Computed values

In experiments on SnO2 (P42/mnm), the volume is 11.91 Å³/atom (diffraction). Within TM, anatase-type SnO₂ is found to have a volume of 13.9 Å³/atom.
In the lab, unstrained C12H12Br2Cl2CuN2 (P-1) shows a volume of 12.40 Å³/atom (111 K, diffraction). triclinic C₁₂H₁₂Br₂Cl₂CuN₂ (P1̄, No. 2) ((001) in-plane biaxial strain of +1.5%) was studied in HSE06+D3, where its volume equals 12.5 Å³/atom.
CrC2 (P6/mmm) was studied in DFT (r2SCAN) (remark: not the ground state), where its volume equals 8.1 Å³/atom.
HfTiNi2Si2 (Amm2) was studied in DFT (r2SCAN), where its volume equals 14.4 Å³/atom.
Within DFT (PBEsol), tetragonal Gd₄Fe₃CoSi₄ (I4̄2m, No. 121) is found to have a volume of 17.3 Å³/atom.
Experimentally, unstrained NiS (P63/mmc) has a volume of 13.71 Å³/atom (300 K, diffraction). alpha-NiS ((0001) in-plane biaxial strain of -0.75%) was studied in DFT (r2SCAN), where its volume equals 13.0 Å³/atom.
rhombohedral MgLa₂PbO₆ (R3̄, No. 148) was studied in DFT (PBEsol), where its volume equals 13.4 Å³/atom.
tetragonal CaLaSe₂ (P4/mmm, No. 123) ((001) in-plane biaxial strain of -0.75%) was studied in PET-MAD-S 1.6 (machine-learned potential), where its volume equals 27.0 Å³/atom.